Q: What does rMS-RPBEl give for SnAu$_{2}$Sb [Pm]?
A: The density of states within about 0.2 eV of the Fermi level is 0.416 states/eV per atom and the mean Fermi velocity is 10.24 10⁵ m/s.

Task: estimate the GGA-PBEsol result for Y$_{2}$CuGa [Fm$\bar{3}$m].
Answer: density of states within about 0.2 eV of the Fermi level 0.816 states/eV per atom, mean Fermi velocity 2.320 10⁵ m/s, shear modulus (Hill average) 36.59 GPa, Young's modulus (Hill average) 94.41 GPa, elastic constant C11 112.7 GPa and elastic constant C12 56.19 GPa

Task: estimate the mBEEF result for L12 NbCo3 [Pm-3m].
Answer: density of states within about 0.2 eV of the Fermi level 0.675 states/eV per atom and mean Fermi velocity 3.091 10⁵ m/s

Q: What does HISS give for FeIr$_{7}$ [Fm$\bar{3}$m] (at 15 GPa) (remark: not the ground state)?
A: The density of states within about 0.2 eV of the Fermi level is 0.545 states/eV per atom, the spin polarisation near the Fermi level is 0.40 % and the largest spin moment on one atom is 3.760 μB.

Task: estimate the r2SCAN+SOC result for Ag$_{2}$CuSbS$_{4}$ [I$\bar{4}$2m].
Answer: density of states within about 0.2 eV of the Fermi level 0.056 states/eV per atom

Q: What does vdW-DF give for Si$_{2}$CGe [Pmm2] (ε = -2.25% along [010], all other strain components zero)?
A: The density of states within about 0.2 eV of the Fermi level is 0.051 states/eV per atom, the energy relative to the unstrained cell is 5.303 meV/atom and the uniaxial stress, positive in tension is -4.667 GPa.

Q: What does DFT-LDA give for CaWO$_{3}$ [R$\bar{3}$c]?
A: The density of states within about 0.2 eV of the Fermi level is 0.446 states/eV per atom.

Measurements on unstrained Mn2As (P4/nmm) find an ordered moment of 3.5 μB (for Mn, neutron powder diffraction).
Q: What does mTASK give for Mn$_{2}$As [P4/nmm] (under uniaxial strain of +2% in the [100] direction)?
A: The density of states within about 0.2 eV of the Fermi level is 0.522 states/eV per atom, the spin polarisation near the Fermi level is -44.70 % and the largest spin moment on one atom is 4.320 μB.